DFT results

When In2TeSe [R3m] is calculated with PBE+D3(BJ), the polycrystalline shear modulus in the Voigt-Reuss-Hill approximation is 13.32 GPa, the polycrystalline Young's modulus (Hill) is 33.96 GPa, the single-crystal elastic constant C11 is 54.79 GPa, the single-crystal elastic constant C12 is 16.45 GPa, the single-crystal elastic constant C13 is 14.57 GPa and the single-crystal elastic constant C33 is 32.80 GPa.
We ran GGA-PBE on TaNbRu2 [P4/mmm] (-3.6% equibiaxial strain in (001), other strain components zero) and found that its lowest zone-center optical phonon frequency (negative if imaginary) is 113.1 cm-1.
When Ca2Cu3O5 [Immm] is calculated with GGA-PBE, the a-axis length is 3.207 angstrom, the lattice parameter b is 3.888 angstrom, the c is 18.72 angstrom, the mass per unit volume is 4.992 g cm⁻³ and the mean nearest-neighbour distance is 2.054 angstrom.
When MgSiSb2 [I-42d] is calculated with HSE06@PBE, the calculated electronic band gap is 1.43 eV.
Experiment gives TiFeO3 (R-3) a density of 4.7 g/cm³ (ilmenite, specific gravity) and a = 5.093, c = 14.055 Å (ilmenite). When ilmenite (TiFeO3) is calculated with GGA-PBEsol, the mass per unit volume is 4.981 g cm⁻³, the mean nearest-neighbour distance is 1.921 angstrom, the a-axis length is 5.024 angstrom, the c is 13.88 angstrom and the minimum pair distance r_min around Fe sites is 2.027 angstrom.
We ran GGA-PBE on SnSi5C6 [R3] and found that its a-axis length is 5.504 angstrom, its c is 15.64 angstrom, its mass per unit volume is 4.021 g cm⁻³, its mean nearest-neighbour distance is 1.918 angstrom, its shortest bond length from Si to its first coordination sphere is 1.874 angstrom and its distance from silicon to the furthest atom in its first coordination sphere is 1.980 angstrom.
When Hg6S5Se [P3m1] is calculated with GGA-PBE (remark: doubtful: it includes the strain energy of another functional's geometry), the E_form is -0.27 eV per atom.
When Sr4Mn3F14 [P-62m] is calculated with r²SCAN, the maximum spin magnetic moment on a single atom is 4.610 μB.
We ran GGA-PBEsol on Ca2PbMnO6 [I4/m] and found that its mass per unit volume is 6.079 g cm⁻³, its mean nearest-neighbour distance is 2.021 angstrom, its a-axis length is 5.445 angstrom, its c is 8.076 angstrom and its average distance from the Mn site to its 6 nearest neighbors is 1.890 angstrom.
We ran GGA-PBEsol on a freestanding sheet of tantalum disulphide (+2% equibiaxial in-plane strain) and found that its DOS within ~0.2 eV of EF is 0.762 states/eV per atom, its strain energy per atom is 12.27 meV/atom and its mean in-plane 2D stress (positive = tensile) is 3.096 N/m.
When calcium metaplumbate [I4/mcm] is calculated with GGA-PBEsol (remark: without LO-TO splitting), the highest optical phonon frequency at Γ is 657 cm-1.
When MgLa2BiO6 [R-3] is calculated with r2SCAN+rVV10, the DOS within ~0.2 eV of EF is 0.431 states/eV per atom.
We ran HSEsol on Ge3Si [R3m] (remark: doubtful: the step to a band edge, which was taken from another method's bands, may not hold here) and found that its calculated electronic band gap is 0.95 eV.
When Si8CGe7 [C2] (+1.5% equibiaxial strain in (001)) is calculated with r²SCAN, the a-axis length is 12.20 angstrom, the lattice parameter b is 5.469 angstrom, the c is 10.72 angstrom, the mass per unit volume is 3.875 g cm⁻³, the mean nearest-neighbour distance is 2.257 angstrom and the shortest bond length from Si to its first coordination sphere is 1.981 angstrom.
When 3R-silver cobaltite is calculated with MACE-MPA-0 (machine-learned potential), the average volume per atom is 11.0 A^3/atom.
We ran SevenNet-l3i5 (machine-learned potential) on Co2Pd2GeSi3 [Pm] and found that its bulk modulus B is 159 GPa.
As measured, unstrained Ga2O3 (C2/m) has a volume of 10.44 Å³/atom (273 K, diffraction). When monoclinic gallium sesquioxide (uniaxial [100] strain of +4.5%) is calculated with PET-OMat-S (machine-learned potential), the average volume per atom is 11.2 A^3/atom.
When Ti3MoSi4 [Pmmm] (-2.25% biaxial strain in the (010) plane) is calculated with GGA-PBEsol (remark: doubtful), the strain energy per atom is 14.77 meV/atom.
When KC [Immm] is calculated with LDA, the bulk modulus B is 27 GPa.
We ran MACE-MPA-0 (machine-learned potential) on CeOSe [F-43m] and found that its lowest zone-center optical phonon frequency (negative if imaginary) is -136.5 cm-1.
When a sheet of CuTe2I is calculated with GGA-PBEsol, the lowest zone-center optical phonon frequency (negative if imaginary) is 35.29 cm-1.
When Si (Fd-3m) is measured, the Poisson's ratio is 0.22 (diamond, single crystal), the Knoop hardness is 11.28 GPa (diamond, 300 K), the longitudinal speed of sound is 9.04 km/s, the transverse speed of sound is 5.84 km/s (approximate) and the Debye temperature is 645 K (single crystal, 280 K). We ran r²SCAN on elemental silicon and found that its Poisson's ratio (Hill) is 0.214, its calculated Vickers hardness (empirical relation) is 10.30 GPa, its polycrystalline longitudinal elastic wave velocity vl is 9.015 km s⁻¹, its transverse elastic wave velocity in the polycrystal is 5.439 km s⁻¹ and its θD^el is 657.1 K.
When Sc6GaN7 [Immm] is calculated with GGA-PBEsol, the distance from nitrogen to the furthest atom in its first coordination sphere is 2.235 angstrom.
When HfTiNbN3 [P-3m1] (-1.5% uniaxial strain along [0001]) is calculated with r²SCAN, the DOS within ~0.4 eV of EF is 0.381 states/eV per atom, the strain energy per atom is 2.018 meV/atom and the uniaxial stress (tension positive) is -4.550 GPa.
We ran r²SCAN on CdZnSSe [P3m1] (+3% equibiaxial strain in (11-20)) and found that its a-axis length is 4.126 angstrom, its c is 13.88 angstrom, its mass per unit volume is 4.828 g cm⁻³, its mean nearest-neighbour distance is 2.471 angstrom, its shortest bond length from Cd to its first coordination sphere is 2.550 angstrom and its distance from cadmium to the furthest atom in its first coordination sphere is 2.690 angstrom.
When 1T-platinum(IV) selenide (-1% equibiaxial strain in (0001)) is calculated with MS2, the DOS within ~0.2 eV of EF is 0.183 states/eV per atom and the avg. Fermi velocity vF is 4.431 10⁵ m/s.
When Y5Ni2Bi [I4/mcm] is calculated with PW91, the calculated electronic band gap is 0.00 eV.
We ran GGA-PBE on Cu5S2Se2Te [R3m] and found that its E_form is -0.12 eV per atom.
We ran r²SCAN on SnSi7 [P-43m] and found that its average volume per atom is 21.7 A^3/atom.
We ran PET-OMat-S (machine-learned potential) on Ti3Ni3Al2 [Pm] and found that its lowest zone-center optical phonon frequency (negative if imaginary) is 69.01 cm-1.
We ran optB88-vdW on SnHfS2Te2 [Pm] and found that its DOS within ~0.2 eV of EF is 0.315 states/eV per atom.
In the lab, InP (zincblende, F-43m) shows a Poisson's ratio of 0.37 (single crystal, 300 K, stress and strain within (111) plane, derived from measured elastic constants, ultrasound velocity). In the lab, unstrained InP (zincblende, F-43m) shows a longitudinal speed of sound of 5.13 km/s (300 K), a transverse speed of sound of 3.1 km/s (300 K) and a Debye temperature of 420 K (273 K, calorimetric). We ran PET-MAD-S 1.6 (machine-learned potential) on indium monophosphide [P6_3mc] (at the lattice parameters of InAs) and found that its single-crystal elastic constant C44 is 27.10 GPa, its Poisson's ratio (Hill) is 0.210, its polycrystalline longitudinal elastic wave velocity vl is 4.479 km s⁻¹, its transverse elastic wave velocity in the polycrystal is 2.714 km s⁻¹ and its θD^el is 292.7 K.